First-principles data

compound & space group & case & measured & method & remark & mean atomic volume [Å³/atom] \\
\hline
orthorhombic Al$_5$Ta$_3$ & Pmmm, orthorhombic & (010) biaxial strain, ε = +1.2% & - & PBE & - & 16.6 \\
rhombohedral C$_4$GeSn$_5$ & R3m, rhombohedral & under 15 GPa & - & PBEsol & - & 16.0 \\
Ni4AuCuSn2 & Amm2 & -0.5% uniaxial strain along [100] & - & SevenNet-l3i5 (machine-learned potential) & - & 14.2 \\
cubic Ge$_5$N$_8$Sn & F-43m, cubic & ε_[001] = +0.8%, uniaxial & - & PBE & - & 10.9 \\
orthorhombic CrSmSr$_2$Te$_5$ & Cmc2$_1$, orthorhombic & - & - & PBE & - & 34.1 \\
monoclinic CaScSe$_2$Te$_2$Y & P2/m, monoclinic & - & - & optB88-vdW & - & 29.6 \\
monoclinic Mn$_2$O$_7$P$_2$ & P2$_1$/c, monoclinic & (001) biaxial strain, ε = -0.8% & unstrained Mn2O7P2 (C2/m): volume 11.45 Å³/atom (diffraction) & LDA & not the ground state & 10.8 \\
monoclinic AsIn$_4$P$_3$ & Cm, monoclinic & (010) biaxial strain, ε = -0.5% & - & GFN1-xTB (tight binding) & - & 26.8 \\
hexagonal GeSn & P6$_3$mc, hexagonal & under 6 GPa & - & GFN1-xTB (tight binding) & - & 26.2 \\
CuIn & R-3m & at 10 GPa & - & r2SCAN & - & 16.1 \\
Mg2CdZn3O6 & P3m1 & +2.4% biaxial strain in the (11-20) plane & - & PET-OMat-S (machine-learned potential) & - & 10.9 \\
trigonal Cu$_5$PdSn$_6$ & P-3m1, trigonal & - & - & r2SCAN & - & 18.8 \\
tetragonal BaGe$_3$O$_9$Sr$_2$ & P4/mmm, tetragonal & (110) biaxial strain, ε = +4.5% & - & r2SCAN & - & 12.2 \\
Ru4Ge3Si & R3 & -0.75% biaxial strain in the (0001) plane & - & SevenNet-0+D3(BJ) (machine-learned potential) & - & 13.6 \\
orthorhombic FK$_2$O$_3$P & Pnma, orthorhombic & - & volume 16.29 Å³/atom (diffraction) & r2SCAN & - & 16.1 \\
cubic In$_4$PSb$_3$ & P-43m, cubic & - & - & PET-MAD-S 1.6 (machine-learned potential) & - & 32.4 \\
trigonal Hf$_5$S$_8$Se$_2$ & P-3m1, trigonal & - & - & PBE+D3(BJ) & - & 22.1 \\
hexagonal C$_2$GaV & P6$_3$mc, hexagonal & - & - & PBEsol & - & 11.9 \\
cubic CO$_4$Si & F-43m, cubic & - & - & PBEsol & - & 13.4 \\
3R-AlCuO$_2$ & - & (0001) biaxial strain, ε = -1.6% & unstrained AlCuO2 (R-3m): volume 10.04 Å³/atom (diffraction) & r2SCAN & - & 9.6 \\
monoclinic C$_5$NbTa$_2$W$_2$ & C2/m, monoclinic & - & - & PET-OMAD-S (machine-learned potential) & - & 10.7 \\
Si8C7Ge & Pm & +2% biaxial strain in the (100) plane & - & PBEsol & - & 11.7 \\
Heusler LiPd2Ge & Fm-3m & - & - & PBEsol & - & 13.5 \\
trigonal HgSe$_2$Zn & P3m1, trigonal & P3m1 configuration, 38% heteroatomic pairs & - & PBE & - & 27.1 \\
tetragonal Co$_3$Fe$_2$Ni$_3$ & P4mm, tetragonal & ε_[001] = +1%, uniaxial & - & MACE-MPA-0 (machine-learned potential) & - & 11.3 \\
tetragonal CoGa$_3$ & P4$_2$/mnm, tetragonal & - & volume 15.33 Å³/atom (diffraction) & SevenNet-l3i5 (machine-learned potential) & - & 16.0 \\
monoclinic Ge$_3$Sn & C2/m, monoclinic & - & - & MACE-MPA-0 (machine-learned potential) & - & 26.4 \\
cubic CdNa$_2$Pb & F-43m, cubic & - & volume 25.22 Å³/atom (diffraction) & LAK & - & 26.8 \\
tetragonal BScSe$_3$ & I-4m2, tetragonal & - & - & PBE & - & 20.6 \\
orthorhombic GeNiPd & Amm2, orthorhombic & - & - & PBEsol & - & 13.3 \\
Mn2In3Pb2 & Pnma & - & - & PBE & - & 23.9 \\
Sc2GaAlO6 & R3 & +3% biaxial strain in the (0001) plane & - & PBEsol & - & 10.7 \\